Calculated properties

At the r2SCAN+rVV10 level, La$_{3}$Al [Pm-3m] shows a calculated band gap of 0.00 eV. Measurements on it find a band gap of 0 eV (a metal, no gap).
At the HSE06 level, Ag$_{2}$ZrBr$_{6}$ [R-3] shows a calculated band gap of 2.94 eV.